DFT results

Task: estimate the PBEsol result for Fe$_{2}$AsPTe$_{2}$ in P$\bar{1}$, triclinic.
Answer: shear modulus (Hill average) 107.0 GPa, Young's modulus (Hill average) 254.3 GPa, highest zone-centre vibration of the computed cell 417.7 cm⁻¹, energy of mixing from FePTe and FeAsTe in the P21/c structure 6.666 meV/atom, Poisson's ratio (Hill average) 0.188 and longitudinal speed of sound in a polycrystal 5.969 km/s

Task: estimate the rMS-RPBEl result for BaFeZnF6 in P312 (remark: doubtful: the run may have ended in a false, metastable or unconverged electronic or spin state).
Answer: formation energy -2.57 eV/atom

Task: estimate the r2SCAN result for Si$_{2}$SeO$_{3}$ in C2, monoclinic.
Answer: hole mass (harmonic mean over directions) 2.260 m_e and highest zone-centre vibration of the computed cell 1072 cm⁻¹

Q: What does MS-PBEl give for Rh$_{3}$Si in I4/mcm, tetragonal (remark: doubtful: it includes the strain energy of another functional's geometry)?
A: The formation energy is -0.52 eV/atom.

Task: estimate the optB88-vdW result for MoSi$_{2}$C$_{3}$ in P6$_{3}$mc, hexagonal.
Answer: formation energy 0.07 eV/atom

Q: What does HSE06 give for KSbTe$_{2}$ in R3m, rhombohedral?
A: The volume is 35.7 Å³/atom.

Q: What does r2SCAN give for zinc aluminate spinel in Fd$\bar{3}$m, cubic (ε_[111] = -2.25%, uniaxial)?
A: The calculated band gap is 4.70 eV.

Task: estimate the DD-r2SCANH result for BeGaAlSe$_{4}$ in I$\bar{4}$, tetragonal.
Answer: calculated smallest direct gap 3.252 eV

Task: estimate the r2SCAN+SOC result for alpha-NiS in P63/mmc.
Answer: density of states within about 0.2 eV of the Fermi level 0.601 states/eV per atom

Task: estimate the vdW-DF3-opt1 result for KScSe$_{2}$ in P$\bar{3}$m1, trigonal.
Answer: volume 25.4 Å³/atom

Q: What does r2SCAN give for K2NaLiSSe in Pmm2 (+1% biaxial strain in the (100) plane, other dimensions held) (remark: without LO-TO splitting)?
A: The highest zone-center phonon frequency is 297 cm-1.

Task: estimate the r2SCAN+D3(BJ)-ATM result for B2 VRu in Pm-3m (+3% biaxial strain in the (110) plane).
Answer: volume 13.6 Å³/atom
As measured, unstrained VRu (Pm-3m) has a volume of 13.50 Å³/atom (diffraction).

Q: What does r2SCAN give for B$_{5}$P$_{3}$AsSb in R3m, rhombohedral?
A: The lattice constant a is 3.349 Å, the lattice constant c is 41.12 Å, the density is 4.286 g/cm³ and the mean distance to the nearest neighbour is 1.998 Å.

Task: estimate the r2SCAN result for Hf$_{3}$ZrO in Pm$\bar{3}$m, cubic.
Answer: volume 18.2 Å³/atom

Task: estimate the r2SCAN result for orthorhombic iron diselenide (under 4 GPa pressure).
Answer: shear modulus (Hill average) 109.4 GPa, Young's modulus (Hill average) 262.1 GPa, Poisson's ratio (Hill average) 0.198, longitudinal speed of sound in a polycrystal 6.260 km/s and transverse speed of sound in a polycrystal 3.841 km/s

Task: estimate the mBEEF result for VPd$_{2}$Au in P4/mmm, tetragonal.
Answer: density of states within about 0.2 eV of the Fermi level 0.826 states/eV per atom and mean Fermi velocity 4.393 10⁵ m/s